Computed values

FePtSi2 [P4/mmm] / BLYP / net moment: 0.36 μB per atom
monoclinic BaMnOS [P21/m, no. 11] / LDA+U / net moment: 0.00 μB per atom
V3PtS3Se5 [P3m1] / r2SCAN / net moment: 0.26 μB per atom
orthorhombic Cu3O4Sr [Cmmm, no. 65] / TM / net moment: 0.12 μB per atom
trigonal Se3TeVW [P3m1, no. 156], constrained to the NbWSe3Te lattice / HSE06+D3(BJ) / net moment: 0.17 μB per atom
monoclinic AgCoInSe3 [Cm, no. 8] / TASK (remark: not the ground state) / net moment: 0.50 μB per atom
rhombohedral MnS2 (manganese disulphide) [R-3m, no. 166] / rVV10 / net moment: 0.99 μB per atom
tetragonal CoGaMn2 [P4mm, no. 99] / SCAN / net moment: 1.96 μB per atom [experiment: CoGaMn2 (F-43m): saturation moment per atom 0.495 μB (polycrystal, 5 K, SQUID)]
tetragonal AgCo2Y [P4/mmm, no. 123] / r2SCAN (remark: doubtful: it relaxed to a cell whose proportions differ from the given one's by over 8%) / net moment: 0.57 μB per atom
orthorhombic FeNiPd7 [Fmm2, no. 42] / r²SCAN+rVV10 / net moment: 0.73 μB per atom
hexagonal MnPd5 [P-62m, no. 189] / PBEsol (remark: not the ground state) / net moment: 0.83 μB per atom
Ni3Co2Cu [P-3m1], on the lattice of Ti3Co2Cu / MS1 / net moment: 1.00 μB per atom
triclinic BrCoI3Zn [P1, no. 1] / HSE06+D3(BJ) / net moment: 0.50 μB per atom
CrGa2S4 [P-3m1], -1.5% biaxial strain in the (0001) plane / LDA / net moment: 0.44 μB per atom
Ca2Co2AgAuGe4 [C222] / HSE12s (remark: not the ground state) / net moment: 0.41 μB per atom
L21 GdInPd2, ε_biax = +1% in the (001) plane / HSE06 / net moment: 1.82 μB per atom